First-principles data

With SevenNet-l3i5 (machine-learned potential), we obtain for Cs2Se3 (Cmc21) (remark: doubtful: it relaxed to a cell whose proportions differ from the given one's by over 8%) a volume per atom of 40.8 A^3/atom. When it is measured, the volume is 37.86 Å³/atom (diffraction). With LDA, we obtain for As2 B1 In1 (P3m1, #156) a volume per atom of 19.8 A^3/atom. With PBE+D3(BJ), we obtain for ordered MgBr$_{1.5}$I$_{0.5}$ (P3m1, #156) (ε_[11$\bar{2}$0] = +3%, uniaxial) a volume per atom of 28.5 A^3/atom. Calculations on Al1 Hf1 Lu1 O5 (Amm2, #38) (at 2 GPa) with r²SCAN yield a volume per atom of 12.8 A^3/atom. With PBE+D3(BJ), we obtain for ordered Mo$_{0.5}$W$_{0.5}$SSe (P$\bar{6}$m2, #187) a volume per atom of 18.5 A^3/atom. With PBE+D3(BJ), we obtain for Sb2 Te3 (R$\bar{3}$m, #166) a volume per atom of 31.5 A^3/atom. In the lab, Sb2 Te3 (R-3m) shows a volume of 31.97 Å³/atom (302 K, diffraction). Calculations on ordered ZrS$_{0.5}$Se$_{1.5}$ (P3m1, #156) with GFN1-xTB (tight binding) (remark: doubtful: it relaxed to a cell whose proportions differ from the given one's by over 8%) yield a volume per atom of 23.7 A^3/atom. Calculations on alpha-quartz GeO2 (P3121) with LDA yield a volume per atom of 12.9 A^3/atom. As measured, it has a volume of 13.53 Å³/atom (diffraction).